DFT results

| formula | space group | system | experiment | functional | remark | result |
|---|---|---|---|---|---|---|
| K6NBr3 | Fm-3m | - | - | PBEsol | without LO-TO splitting | ω_max(Γ) 316 cm^-1 |
| TaSiC2 | P3m1 | under biaxial strain of +4.5% in the (0001) plane | - | LDA | - | calculated electronic band gap 0.00 eV |
| In3P2Sb | P3m1 | - | - | PBEsol | - | elastic tensor component C44 20.92 GPa |
| MnFe7 | Cmmm | under biaxial strain of -0.5% in the (010) plane | - | SevenNet-l3i5 (machine-learned potential) | - | volume per atom 11.2 Å3/atom |
| GeSi3C3Sn | Pm | - | - | r2SCAN | - | volume per atom 14.0 Å3/atom |
| dhcp Al | - | +0.75% shear, axes [1-100] and [11-20] | - | PBE | - | nearest-neighbor distance averaged over all atoms 2.842 Å; shortest Al–X distance (X in the first shell) 2.842 Å; longest center-to-vertex distance in the Al coordination polyhedron 2.872 Å |
| CoFe | Imma | - | CoFe (ordered CsCl type, Pm-3m): ordered moment 3.05 μB (for Fe, approximate) | PBE | - | density of states N(E) averaged over approximately EF ± 0.2 eV 0.619 states/eV per atom; average vF 4.140 10⁵ m/s; spin polarisation of the electronic states near the Fermi level -54.09 %; largest local spin magnetic moment μ_spin 2.736 μB |
| Sc3Ga2AlN6 | P3m1 | under biaxial strain of +1.5% in the (0001) plane | - | PBE | doubtful | orientationally averaged effective hole mass (harmonic average) 3.024 m_0 |
| CuGaSeTe | P-3m1 | - | - | LDA | - | volume per atom 24.1 Å3/atom |
| NdNiPdAl3 | P63/mmc | under biaxial strain of -1.5% in the (0001) plane | - | PBEsol | - | largest local spin magnetic moment μ_spin 2.995 μB; mean in-plane normal stress in the tension-positive convention -3.222 GPa |
| Sn5O6 | P21/c | +2.4% uniaxial strain along [001] | - | rev-vdW-DF2 | - | unit-cell edge length a 13.71 Å; b lattice parameter 4.836 Å; lattice constant c 5.985 Å; volumetric mass density 5.778 g cm⁻³; nearest-neighbor distance averaged over all atoms 2.098 Å; shortest O–X distance (X in the first shell) 2.096 Å |
| La2Pt3Pd3 | P-4m2 | - | - | PET-OMAD-S (machine-learned potential) | - | volume per atom 17.7 Å3/atom |
| ZrSSe | P3m1 | - | ZrSSe (P-3m1): band gap 1.46 eV (single crystal, n-type, approximate) | optB88-vdW | - | calculated electronic band gap 0.57 eV |
| SnSrTi2O6 | Fm-3m | - | - | r2SCAN | doubtful | orientationally averaged effective hole mass (harmonic average) 0.705 m_0 |
| SnBrI | P3m1 | - | - | rev-vdW-DF2 | - | volume per atom 37.2 Å3/atom |
| cubic LaCoO3 | Pm-3m | at 7.5 GPa | - | r2SCAN | doubtful | largest local spin magnetic moment μ_spin 1.474 μB |
| SnCd2Se3 | I4/mmm | -1.2% biaxial strain in the (100) plane | - | PET-OMAD-S (machine-learned potential) | - | volume per atom 23.3 Å3/atom |
| YCo2Si | P63/mmc | - | - | PBE | - | unit-cell edge length a 5.201 Å; lattice constant c 14.80 Å |
| HgCdSeTe | R3m | - | - | Stillinger-Weber (force field) | - | bulk modulus B 47 GPa |
| IrNiSi2 | Pmn21 | -1.5% biaxial strain in the (001) plane | - | PBE | - | volume per atom 13.3 Å3/atom |
| ScIn3O6 | R3 | +3% biaxial strain in the (0001) plane | - | PET-OMat-S (machine-learned potential) | - | volume per atom 13.4 Å3/atom |
| β-V2N | P-31m | -1% uniaxial strain along [11-20] | - | PBEsol | - | volume per atom 10.2 Å3/atom |
| CdSiN2 | R3m | - | - | PBE | - | min. optical phonon freq. at Γ (imag. as negative) 117.5 cm^-1 |
| Ti6AlSiC4 | P-6m2 | pressurized to 8 GPa | - | optB88-vdW | - | density of states N(E) averaged over approximately EF ± 0.4 eV 0.305 states/eV per atom |
| Cu2FeO2F | P-3m1 | - | - | PBE+U | - | calculated band gap on the k-point mesh, which may exceed the true gap (0 if below 0.1 eV) 0.00 eV |
| PdNi3Ge4 | Pm | - | - | PBE | doubtful: it includes the strain energy of another functional's geometry | formation energy from the elements -0.28 eV/atom |
| Dy3NiGaS7 | P63 | - | - | PBE | - | volume per atom 20.4 Å3/atom |
| NaInI4 | P3m1 | - | - | LDA | - | bulk modulus B 25 GPa |
| ordered Ba0.5Sr0.5ZrO3 | Amm2 | - | - | PBE | doubtful: it includes the strain energy of another functional's geometry | formation energy from the elements -3.27 eV/atom |
| Mn6AuAlC2 | P4/mmm | - | - | MACE-MPA-0 (machine-learned potential) | - | min. optical phonon freq. at Γ (imag. as negative) 91.17 cm^-1 |
| SrTl | Pm-3m | under biaxial strain of +2.4% in the (001) plane | unstrained SrTl (Pm-3m): volume 32.58 Å³/atom (diffraction) | PBEsol | - | volume per atom 33.6 Å3/atom |
| SrIn2P2 | P63/mmc | - | - | PBEsol | doubtful: the gap is so narrow that the bands may be inverted | effective mass of electrons 0.06 m_0 |